Q: What does GGA-PBEsol give for orthorhombic CMo2N3Zr2 [Imm2] (-0.5% strain applied along the [010] axis)?
A: The density of states N(E) averaged over approximately EF ± 0.2 eV is 0.438 states/eV per atom, the energy difference ΔE with respect to the unstrained lattice is 0.544 meV/atom and the σ (uniaxial, tension positive) is -2.941 GPa.

Q: What does optB88-vdW give for β-As2Ni?
A: The density of states N(E) averaged over approximately EF ± 0.2 eV is 0.409 states/eV per atom.

Task: estimate the GGA-PBEsol result for BaMn3O4 [Cmmm] (on the lattice of BaCu3O4).
Answer: density of states N(E) averaged over approximately EF ± 0.2 eV 0.462 states/eV per atom, spin polarization near EF -45.56 % and largest atomic spin magnetic moment 3.376 μ_B

Task: estimate the WC result for tetragonal MnPt2Ta [I4/mmm].
Answer: density of states N(E) averaged over approximately EF ± 0.2 eV 0.570 states/eV per atom, Fermi velocity averaged over the Fermi surface 4.785 10⁵ m/s, spin polarization near EF -19.90 % and largest atomic spin magnetic moment 2.754 μ_B

Task: estimate the GGA-PBEsol result for CrPt3 [P63/mmc] (on the lattice of CrCo3).
Answer: density of states N(E) averaged over approximately EF ± 0.2 eV 1.128 states/eV per atom

Task: estimate the r²SCAN result for cubic Ba2InO6W [Fm-3m] (in the Ba2WAlO6 lattice).
Answer: density of states N(E) averaged over approximately EF ± 0.2 eV 0.714 states/eV per atom, Hill-averaged shear modulus GH 106.4 GPa, E_VRH 283.8 GPa, C11 473.8 GPa, C12 189.8 GPa and C44 87.62 GPa

Task: estimate the r²SCAN result for hexagonal Eu [P63/mmc].
Answer: density of states N(E) averaged over approximately EF ± 0.2 eV 1.832 states/eV per atom, Fermi velocity averaged over the Fermi surface 2.736 10⁵ m/s, spin polarization near EF 41.74 %, Hill-averaged shear modulus GH 10.76 GPa, E_VRH 26.66 GPa and C11 33.43 GPa
Experiment gives Eu (bcc, Im-3m) a shear modulus of 7.9 GPa (300 K) and a Young's modulus of 18.2 GPa (298 K).

Task: estimate the LDA (VWN) result for HfFeNi6 [P4/mmm] (+2% uniaxial strain along [001]).
Answer: density of states N(E) averaged over approximately EF ± 0.2 eV 0.564 states/eV per atom, spin polarization near EF -26.90 % and largest atomic spin magnetic moment 2.938 μ_B

Q: What does r²SCAN give for Nb2Ge [I4/mcm]?
A: The density of states N(E) averaged over approximately EF ± 0.2 eV is 0.651 states/eV per atom.

Task: estimate the LDA result for trigonal Cu2N2Ti [P-3m1].
Answer: density of states N(E) averaged over approximately EF ± 0.2 eV 0.159 states/eV per atom, Hill-averaged shear modulus GH 103.2 GPa, E_VRH 267.1 GPa, C11 409.8 GPa, C12 142.8 GPa and C13 158.9 GPa

Task: estimate the GGA-PBEsol result for cubic Nb3Ta5 [Im-3m] (remark: doubtful).
Answer: density of states N(E) averaged over approximately EF ± 0.2 eV 1.424 states/eV per atom

Task: estimate the HSE result for tetragonal AlLaZn3 [I4mm].
Answer: density of states N(E) averaged over approximately EF ± 0.2 eV 0.315 states/eV per atom

Task: estimate the WC result for rhombohedral Pd3Rh2 [R-3m] (at 6 GPa).
Answer: density of states N(E) averaged over approximately EF ± 0.2 eV 1.702 states/eV per atom

Q: What does LDA give for tetragonal InIr2Mo [P4/mmm]?
A: The density of states N(E) averaged over approximately EF ± 0.2 eV is 0.494 states/eV per atom and the Fermi velocity averaged over the Fermi surface is 6.228 10⁵ m/s.

Q: What does r²SCAN give for RhCo7 [P-6m2] (+2.4% biaxial strain in the (11-20) plane)?
A: The density of states N(E) averaged over approximately EF ± 0.2 eV is 0.828 states/eV per atom, the spin polarization near EF is -66.60 %, the largest atomic spin magnetic moment is 1.966 μ_B, the energy difference ΔE with respect to the unstrained lattice is 13.08 meV/atom and the mean in-plane normal stress in the tension-positive convention is 7.913 GPa.

Task: estimate the v2-sregTM result for tetragonal Ta4V [I4/m].
Answer: density of states N(E) averaged over approximately EF ± 0.2 eV 1.449 states/eV per atom

Task: estimate the LAK result for NiAs-type NbS [P63/mmc] (ε = +3% along [1-100], all other strain components zero).
Answer: density of states N(E) averaged over approximately EF ± 0.2 eV 0.654 states/eV per atom and Fermi velocity averaged over the Fermi surface 5.496 10⁵ m/s

Q: What does r²SCAN give for tetragonal CoCu3Ni3 [I4mm]?
A: The density of states N(E) averaged over approximately EF ± 0.2 eV is 0.752 states/eV per atom, the spin polarization near EF is -60.97 % and the largest atomic spin magnetic moment is 1.893 μ_B.

Task: estimate the GGA-PBEsol result for cubic HfNi4Zr [F-43m].
Answer: density of states N(E) averaged over approximately EF ± 0.2 eV 0.852 states/eV per atom, Hill-averaged shear modulus GH 87.83 GPa, E_VRH 228.5 GPa, C11 294.1 GPa, C12 140.2 GPa and C44 95.90 GPa

Task: estimate the GGA-PBEsol result for orthorhombic Ga5Hf3 [Pmmm].
Answer: density of states N(E) averaged over approximately EF ± 0.2 eV 0.470 states/eV per atom

Q: What does HSE give for tetragonal Pd4RhSc5 [P4/mmm] (+2% isotropic strain within the (100) plane)?
A: The density of states N(E) averaged over approximately EF ± 0.2 eV is 0.389 states/eV per atom.

Task: estimate the GGA-PBEsol result for BaSrRhGe [R3m].
Answer: density of states N(E) averaged over approximately EF ± 0.2 eV 1.099 states/eV per atom

Q: What does r²SCAN give for orthorhombic GeMoV2 [Ama2]?
A: The density of states N(E) averaged over approximately EF ± 0.2 eV is 0.557 states/eV per atom.

Task: estimate the GGA-PBEsol result for trigonal Cr2PdTe6 [P-31m].
Answer: density of states N(E) averaged over approximately EF ± 0.2 eV 0.428 states/eV per atom, spin polarization near EF 35.86 %, largest atomic spin magnetic moment 2.655 μ_B, E_MCA (positive: easy axis, negative: easy plane) 0.041 meV/atom, Ku 0.270 MJ/m³ and orbital contribution to the magnetic moment of the most magnetic element 0.014 μ_B

Q: What does N12 give for CaMn2Bi2 [P-3m1] (remark: not the ground state; doubtful: it relaxed to a cell whose proportions differ from the given one's by over 8%)?
A: The density of states N(E) averaged over approximately EF ± 0.2 eV is 1.247 states/eV per atom, the spin polarization near EF is -46.66 % and the largest atomic spin magnetic moment is 2.959 μ_B.
As measured, CaMn2Bi2 (P-3m1) has an ordered moment of 3.85 μB (trigonal CaAl2Si2-type, for Mn, neutron diffraction).

Q: What does HSE give for IrPb2 [Fm-3m]?
A: The density of states N(E) averaged over approximately EF ± 0.2 eV is 0.312 states/eV per atom and the Fermi velocity averaged over the Fermi surface is 9.790 10⁵ m/s.

Task: estimate the TASK result for Sb3Se4 [R-3m] (-2.4% uniaxial strain along [11-20]).
Answer: density of states N(E) averaged over approximately EF ± 0.2 eV 0.261 states/eV per atom

Task: estimate the SG4 result for trigonal Au2BiIn5Ni2 [P3m1] (remark: doubtful).
Answer: density of states N(E) averaged over approximately EF ± 0.2 eV 0.489 states/eV per atom

Task: estimate the AM05 result for monoclinic CoTa [P21/m].
Answer: density of states N(E) averaged over approximately EF ± 0.2 eV 0.530 states/eV per atom and Fermi velocity averaged over the Fermi surface 2.636 10⁵ m/s

Q: What does HSE give for tetragonal Cu8W [I4/mmm] (in the WIr8 lattice)?
A: The density of states N(E) averaged over approximately EF ± 0.2 eV is 0.448 states/eV per atom.

Task: estimate the LDA result for tetragonal As2F2OSr2Ti2 [I4/mmm].
Answer: density of states N(E) averaged over approximately EF ± 0.2 eV 0.431 states/eV per atom

Q: What does HSE give for rhombohedral CaO6Pb2Ru [R-3]?
A: The density of states N(E) averaged over approximately EF ± 0.2 eV is 0.183 states/eV per atom, the spin polarization near EF is 99.86 % and the largest atomic spin magnetic moment is 1.544 μ_B.